Calculated properties

BaGa2Si2 (space group Cmcm, #63), neutral oxygen in an interstitial position (O(i)), 30 atoms per supercell, pure elements as reference | HSE06 (remark: doubtful: it includes the strain energy of another functional's geometry) | defect formation energy -3.42 eV
KMnCl3 (space group P21/m), (001) surface, 8.0 Å film | PBEsol (remark: not the ground state) | electron affinity 3.57 eV
Mn5Si3-type Y5Si3, palladium substituting for yttrium (Pd(Y)) (8-fold site), dopant: Pd, 5% | PBEsol (remark: doubtful: this method may have relaxed the cell to another structure than the given one) | density of states within about 0.4 eV of the Fermi level 0.674 states/eV per atom
Mn3Co2 (space group C2/c, #15) | r2SCAN | density of states within about 0.2 eV of the Fermi level 1.295 states/eV per atom | shear modulus (Hill average) 156.0 GPa | Young's modulus (Hill average) 400.1 GPa | Poisson's ratio (Hill average) 0.283 | longitudinal speed of sound in a polycrystal 7.460 km/s | transverse speed of sound in a polycrystal 4.106 km/s
VRh2Ga (space group P4/mmm, #123), neutral gallium-on-rhodium antisite defect (Ga(Rh)), supercell of 32 atoms | r2SCAN | mean outward shift of the defect site's first shell of neighbours 0.044 Å | largest shift of a host atom 0.178 Å
Nb3Au2 (space group I4/mmm, #139), vanadium substituting for niobium (next to 2 Au and 12 Nb), substituted fraction x = 1/15 | MS2 (remark: doubtful: it includes the strain energy of another functional's geometry) | substitution energy 0.24 eV
CuAl3(11-20) surface (space group R-3m, #166), 4.2 Å thick layer | LDA | work function 4.28 eV
MgAu5As (space group P4/mmm), neutral Mg vacancy, 28-atom cell, from the pure elements | MACE-MPA-0 (machine-learned potential) | defect formation energy 1.85 eV
In2Ga2STe5 (space group Cm) | LDA | theoretical gap between filled and empty levels 0.000 eV
CuAl4 (space group R-3m), (10-11) surface, 4.9 Å film | LDA (remark: doubtful: it includes the strain energy of another functional's geometry) | surface energy 1.04 J/m²
CsSrBr3 (space group R3c), (11-20) surface, 4.2 Å film | HSEsol | theoretical band gap 5.06 eV
Ta2Mo2SSe7 (space group Pm, #6) | r2SCAN+D3(BJ) | density of states within about 0.4 eV of the Fermi level 0.492 states/eV per atom
Pt2Ag3 (space group R-3m, #166) | r2SCAN | density of states within about 0.2 eV of the Fermi level 0.363 states/eV per atom
CdTe (space group P42/mnm), (101) surface, 11.9 Å film | r2SCAN | ionization potential 5.66 eV [observed: CdTe (F-43m): ionisation energy 5.78 eV]
Cd2ZnSe3 (space group P31m, #157) | HSE06 | theoretical widest gap near the Fermi level 1.708 eV | theoretical gap between filled and empty levels 1.708 eV [observed: Cd2ZnSe3 (alloy, P63mc): band gap 1.99 eV (295 K, photoluminescence)]
Zr3GeO8 (space group Fmm2), H substituting for O (4-fold site), 1 in 16 | TM | theoretical widest gap near the Fermi level 3.233 eV | theoretical gap between filled and empty levels 0.223 eV
Cd6S2Se3Te(10-10) surface (space group P31m, #157), 19.3 Å thick layer | PBEsol+D3(BJ) | ionization potential 5.66 eV
AuCu (space group P-3m1, #164), cobalt substituting for copper (Co(Cu)), substituted fraction x = 1/18 | PBEsol | substitution energy 0.82 eV
Hf3S2SeTe3 (space group Cm, #8), scandium substituting for hafnium (Sc(Hf)) (next to 2 S, 1 Se and 3 Te), substituted fraction x = 1/9 | PET-OMAD-S (machine-learned potential) (remark: doubtful: it includes the strain energy of another functional's geometry) | substitution energy -0.51 eV
SrInAlTe4(1 0 0) surface (space group P4/nbm, #125), 12.4 Å thick layer | HSE12 | theoretical band gap 2.16 eV
BiInSb2Te6 (space group Pm, #6), 2D form, 2 layers thick | SevenNet-0+D3(BJ) (machine-learned potential) | cleavage energy 0.45 J/m²
dehydroxylated pyrophyllite (Al2Si4O11) (space group P-1, #2), 2D form, 2 layers thick | rVV10 | electron affinity 3.06 eV
RuGaF6 (space group R-3, #148), neutral fluorine interstitial (F(i)), supercell of 32 atoms | r2SCAN | theoretical widest gap near the Fermi level 0.425 eV | theoretical gap between filled and empty levels 0.425 eV
ZrCu2Zn(1 1 0) surface (space group Fm-3m, #225), 4.3 Å thick layer | MS1 (remark: doubtful: it includes the strain energy of another functional's geometry) | surface energy 1.63 J/m²